Computed values

According to PBEsol, AgCuAu₂Sn₂ (Immm, no. 71) (uniaxially strained by -1% along [100]) has a mean atomic volume of 18.7 A^3/atom.

At the PET-OMAD-S (machine-learned potential) level, PbB₂ZrO₆ (R3̄, no. 148) shows a mean atomic volume of 12.3 A^3/atom.

According to r2SCAN, Ba₂Fe₂OSe₂F₂ (I4/mmm, no. 139) has a mean atomic volume of 19.1 A^3/atom. When Ba2Fe2OSe2F2 (I4/mmm) is measured, the volume is 19.08 Å³/atom (293 K, diffraction).

According to OFR2, Ru₂Al₃ (I4/mmm, no. 139) has a mean atomic volume of 13.4 A^3/atom.

At the r²SCAN+D3(BJ) level, V₃Se₄Te₂ (P3m1, no. 156) shows a mean atomic volume of 22.7 A^3/atom.

According to PBEsol, InAl₅P₂As₄ (P3m1, no. 156) (P = 1 GPa) has a mean atomic volume of 22.6 A^3/atom.

According to TM, Mg₆MnAs₂ (P6̄2m, no. 189) (uniaxially strained by -1.5% along [0001]) has a mean atomic volume of 19.4 A^3/atom.

According to PET-OMAD-S+D3(BJ) (machine-learned potential), C10H6O6 (C2/c) (at 1 GPa) has a mean atomic volume of 9.1 A^3/atom. Experiment gives C10H6O6 (C2/c) at ambient pressure a volume of 10.47 Å³/atom (296 K, diffraction).